DFT results

At the PBEsol level, monoclinic Ba2SrPbPt2O6 (No. 8) ((010) biaxial strain, ε = +0.8%) shows a V/N of 16.4 Å^3/atom.
At the r2SCAN level, Ni4In5Sn3 (P-43m) (remark: doubtful: the k-mesh, or the interpolation on it, may be too coarse) shows a D(E) averaged from about 0.4 eV below to about 0.4 eV above EF of 0.439 states/eV per atom.
According to PBEsol, cubic HfRuRhGa (No. 216) has a lowest q = 0 optical phonon frequency ν_opt (minus sign if imaginary) of 173.5 cm-1.
According to PET-OMat-S (machine-learned potential), trigonal CaSn2 (No. 164) (under uniaxial strain of +4.5% in the [11-20] direction, other dimensions fixed) has a lowest q = 0 optical phonon frequency ν_opt (minus sign if imaginary) of 97.72 cm-1.
According to HSE06, tetragonal Ga4CN2O (No. 121) has a calculated VBM–CBM gap of 2.73 eV.
At the r2SCAN+rVV10 level, monoclinic silver metaborate (No. 15) shows a lowest q = 0 optical phonon frequency ν_opt (minus sign if imaginary) of 91.14 cm-1, a mean phonon thermal conductivity κph at a temperature of 300 K of 17.30 W/(m·K) and an average lattice thermal conductivity of the isotopically pure crystal at 300 K of 17.57 W/(m·K).
According to PBEsol, orthorhombic MnAlSi (No. 62) (remark: doubtful) has a directionally averaged hole effective mass (harmonic mean) of 1.177 m0.
At the r2SCAN level, tetragonal Y2IrCuC (No. 123) (keeping the Y2IrAuC lattice) shows a D(E) averaged from about 0.2 eV below to about 0.2 eV above EF of 0.291 states/eV per atom, a direction-averaged Drude plasma frequency of 3.926 eV, a basal-plane Drude plasma energy ħω_p of 3.792 eV, a Drude plasma energy ħω_p along the c axis of 4.181 eV, a mean ρ0 × λ over crystal directions of 20.51 10⁻¹⁶ Ω m² and a (ρλ)_ab of 22.31 10⁻¹⁶ Ω m².
At the PBEsol level, triclinic In2AlGaS6 (No. 1) (remark: doubtful) shows a directionally averaged hole effective mass (harmonic mean) of 0.556 m0.
According to LDA, tetragonal ScTiCu4In2 (No. 123) has a V/N of 14.6 Å^3/atom.
At the LDA level, tetragonal MgFeGa (No. 107) (remark: not the ground state) shows a D(E) averaged from about 0.2 eV below to about 0.2 eV above EF of 0.787 states/eV per atom, a Fermi-surface average of vF of 1.739 10⁵ m/s, a spin polarization around the Fermi energy of -54.82 % and a highest spin magnetic moment among all atomic sites of 0.539 μ_B.
At the LDA level, rocksalt tin selenide (under uniaxial strain of -4.5% in the [111] direction, other dimensions fixed) shows an elastic strain energy of 14.70 meV/atom and a uniaxial stress σ (positive in tension) of -4.080 GPa.
At the r2SCAN+D3(BJ) level, trigonal NbVInC (No. 164) shows a ΔHf of -0.49 eV atom⁻¹.
At the PBEsol level, monoclinic MgSnSiO5 (No. 9) shows a Voigt–Reuss–Hill shear modulus of 65.45 GPa, a polycrystalline Young's modulus (Hill) of 165.9 GPa, a Poisson's ratio from the Hill-averaged bulk and shear moduli of 0.267, a speed of sound (longitudinal, polycrystalline) of 6.865 km s⁻¹ and a polycrystalline transverse sound velocity of 3.869 km s⁻¹.
According to HISS, orthorhombic Sr3SiCl2 (No. 71) has a calculated VBM–CBM gap of 0.71 eV.
According to PBEsol, monoclinic aluminum vanadate (No. 13) has a calculated direct gap Eg,dir of 1.588 eV.
At the LDA (VWN) level, tetragonal CdHg2ZnTe4 (No. 82) shows a calculated VBM–CBM gap of 0.00 eV.
According to PBEsol, tetragonal Cs2SrH4 (No. 139) has a lowest q = 0 optical phonon frequency ν_opt (minus sign if imaginary) of 42.25 cm-1, an average ε∞ of 3.308, a polarization-averaged long-wavelength refractive index of 1.819 and a birefringence Δn (ne − no) of 0.004.
At the MACE-MPA-0 (machine-learned potential) level, trigonal Pt2ZnGa2 (No. 164) shows a lowest q = 0 optical phonon frequency ν_opt (minus sign if imaginary) of 77.10 cm-1.
At the r2SCAN level, tetragonal ZrAgPdAl (No. 119) (keeping the ZrRhPdAl lattice) shows a ⟨dNN⟩ of 2.778 angstrom and an average distance from the Ag site to its 12 nearest neighbors of 2.836 angstrom.
According to HSE06, tetragonal V2CuAl (No. 123) has a V/N of 13.0 Å^3/atom.
According to HSE06, tetragonal gallium phosphate (No. 82) (uniaxial [110] strain of +1%) has a V/N of 15.5 Å^3/atom. As measured, unstrained GaPO4 (P3121) has a volume of 12.74 Å³/atom (293 K, diffraction).
At the HSE06 level, monoclinic Ba3SrMg2As4 (No. 8) shows a calculated VBM–CBM gap of 1.58 eV.
At the r2SCAN level, tetragonal WCo2Ni (No. 123) shows a Fermi-surface average of vF of 2.455 10⁵ m/s.